Calculated properties

| Crystal | Space group | System | Method | Remark | Result | measured |
|---|---|---|---|---|---|---|
| PtPd2Ni3Si3 | Amm2 | +2.25% shear strain between [010] and [001] | DFT-PBE | - | density of states within about 0.2 eV of the Fermi level 0.252 states/eV per atom; energy relative to the unstrained cell 1.202 meV/atom; shear stress 1.358 GPa | - |
| platinum indium phosphide Pt5InP | P4/mmm, tetragonal | (001) in-plane biaxial strain of +1.5% | DFT-PBE | - | density of states within about 0.2 eV of the Fermi level 0.164 states/eV per atom | - |
| nickel silicide NiSi | P4/mmm, tetragonal | - | DFT-PBE | - | density of states within about 0.2 eV of the Fermi level 0.384 states/eV per atom | - |
| LaMn2Si2 | I4/mmm | -3% biaxial strain in the (001) plane | revPBE | - | density of states within about 0.2 eV of the Fermi level 0.588 states/eV per atom; spin polarisation near the Fermi level 10.08 %; largest spin moment on one atom 1.808 μB | unstrained LaMn2Si2 (I4/mmm): ordered moment 2.74 μB (for Mn, 4.2 K, neutron powder diffraction) |
| Al | - | at a pressure of 16 GPa | revTPSS | - | density of states within about 0.2 eV of the Fermi level 0.339 states/eV per atom; mean Fermi velocity 14.76 10⁵ m/s | - |
| TiLaO2S | P4/mmm, tetragonal | at a pressure of 4 GPa | DFT-PBE | - | density of states within about 0.2 eV of the Fermi level 0.380 states/eV per atom | - |
| LiHg3 | P63/mmc | +1.2% biaxial strain in the (0001) plane | DFT-PBEsol | - | density of states within about 0.2 eV of the Fermi level 0.301 states/eV per atom; mean in-plane stress, positive in tension 0.486 GPa | - |
| tantalum zirconium sulfide TaZrS4 | P-6m2, hexagonal | fixed TaMoS4 cell | DFT (LDA) | - | density of states within about 0.2 eV of the Fermi level 0.442 states/eV per atom | - |
| Fe-Sn compound Fe3Sn | Fm-3m, cubic | - | DFT (LDA) | - | density of states within about 0.2 eV of the Fermi level 0.860 states/eV per atom; mean Fermi velocity 2.618 10⁵ m/s; spin polarisation near the Fermi level -33.66 %; largest spin moment on one atom 2.504 μB | Fe3Sn (P63/mmc): ordered moment 2.2 μB (for Fe, saturation magnetisation) |
| lithium lead nitride LiPbN | P42/mmc, tetragonal | at a pressure of 3 GPa | RPBE | - | density of states within about 0.2 eV of the Fermi level 0.242 states/eV per atom | - |
| cerium lanthanum cobalt silicide CeLaCo2Si2 | P4mm, tetragonal | - | DFT-r2SCAN | doubtful | density of states within about 0.2 eV of the Fermi level 0.656 states/eV per atom; spin polarisation near the Fermi level 65.52 % | - |
| tungsten oxide W2O5 | Cmmm, orthorhombic | - | DFT (LDA) | - | density of states within about 0.2 eV of the Fermi level 0.260 states/eV per atom | - |
| Fe2PtNi5 | Pmmm | -2% biaxial strain in the (001) plane | DFT-PBE | - | density of states within about 0.2 eV of the Fermi level 0.821 states/eV per atom; spin polarisation near the Fermi level -58.03 %; largest spin moment on one atom 2.946 μB; energy relative to the unstrained cell 8.514 meV/atom; mean in-plane stress, positive in tension -5.744 GPa | - |
| tungsten niobium oxide WNbO4 | Cmmm, orthorhombic | at a pressure of 4 GPa | optB88-vdW | - | density of states within about 0.2 eV of the Fermi level 0.514 states/eV per atom | - |
| CdI2-type FeCl2 | - | (0001) in-plane biaxial strain of -3% | DFT-r2SCAN | - | density of states within about 0.2 eV of the Fermi level 0.581 states/eV per atom; mean Fermi velocity 1.902 10⁵ m/s; spin polarisation near the Fermi level -100 %; largest spin moment on one atom 3.583 μB | unstrained FeCl2 (hexagonal, R-3m): ordered moment 4.4 μB (for Fe, neutron diffraction) |
| zirconium tantalum titanium silicide ZrTa2TiSi4 | Pmmm, orthorhombic | - | DFT-PBE | - | density of states within about 0.2 eV of the Fermi level 0.502 states/eV per atom | - |
| Nb-Al compound Nb3Al5 | Pmmm, orthorhombic | - | DFT (LDA) | - | density of states within about 0.2 eV of the Fermi level 0.557 states/eV per atom | - |
| Ti5CN4 | Immm, orthorhombic | - | DFT (LDA) | - | density of states within about 0.2 eV of the Fermi level 0.379 states/eV per atom | - |
| ordered Si2.5Sn0.5C2 | R3m, rhombohedral | - | r2SCAN+rVV10 | - | density of states within about 0.2 eV of the Fermi level 0.179 states/eV per atom | - |
| Er-Ga compound ErGa2 | P6/mmm, hexagonal | - | DFT-r2SCAN | doubtful: it relaxed to a cell whose proportions differ from the given one's by over 8% | density of states within about 0.2 eV of the Fermi level 1.740 states/eV per atom; mean Fermi velocity 1.536 10⁵ m/s; spin polarisation near the Fermi level -79.96 %; largest spin moment on one atom 2.574 μB | - |
| hafnium tantalum tungsten silicide HfTaW2Si4 | Pmmm, orthorhombic | - | DFT-r2SCAN | - | density of states within about 0.2 eV of the Fermi level 0.449 states/eV per atom | - |
| potarite (HgPd) | - | (001) in-plane biaxial strain of +4.5% | DFT-PBE | - | density of states within about 0.2 eV of the Fermi level 0.439 states/eV per atom; mean Fermi velocity 7.506 10⁵ m/s; energy relative to the unstrained cell 11.43 meV/atom; mean in-plane stress, positive in tension 0.997 GPa | - |
| Sc-In compound Sc2In | P63/mmc, hexagonal | (10-10) in-plane biaxial strain of -2.4% | SCAN | - | density of states within about 0.2 eV of the Fermi level 1.261 states/eV per atom | - |
| vanadium tungsten nitride VWN2 | P-3m1, trigonal | - | SCAN | - | density of states within about 0.2 eV of the Fermi level 0.485 states/eV per atom; mean Fermi velocity 5.070 10⁵ m/s | - |
| PbYPSe | P4/mmm, tetragonal | fixed YPbPS cell | DFT (LDA) | doubtful | density of states within about 0.2 eV of the Fermi level 0.055 states/eV per atom | - |
| TiTeSe4 | Cmmm | at 1.5 GPa | optB86b-vdW | - | density of states within about 0.2 eV of the Fermi level 0.304 states/eV per atom | - |
| Zr2Nb3C2N3 | R3m | at 3 GPa | vdW-DF2 | - | density of states within about 0.2 eV of the Fermi level 0.375 states/eV per atom | - |
| ReMoS3Se | P3m1, trigonal | under biaxial strain of -1.5% in the (0001) plane, other dimensions fixed | PBE+D3(BJ) | - | density of states within about 0.2 eV of the Fermi level 0.343 states/eV per atom; energy relative to the unstrained cell 5.591 meV/atom; mean in-plane stress, positive in tension -3.432 GPa | - |
| NbVCN | R3m, rhombohedral | (0001) in-plane biaxial strain of -0.8% | WC | - | density of states within about 0.2 eV of the Fermi level 0.423 states/eV per atom; mean Fermi velocity 4.648 10⁵ m/s | - |
| niobium vanadium silicide NbV2Si6 | C222, orthorhombic | - | DFT-PBEsol | - | density of states within about 0.2 eV of the Fermi level 0.490 states/eV per atom | - |
| iron cobalt nickel boride Fe2CoNiB4 | Pm, monoclinic | (100) in-plane biaxial strain of -0.5% | DFT-PBE | - | density of states within about 0.2 eV of the Fermi level 0.452 states/eV per atom; spin polarisation near the Fermi level -56.14 %; largest spin moment on one atom 0.885 μB | - |
| Mn-Pd-Ni compound MnPdNi6 | P4/mmm, tetragonal | - | DFT-PBEsol | - | density of states within about 0.2 eV of the Fermi level 1.480 states/eV per atom; spin polarisation near the Fermi level -31.33 %; largest spin moment on one atom 3.046 μB | - |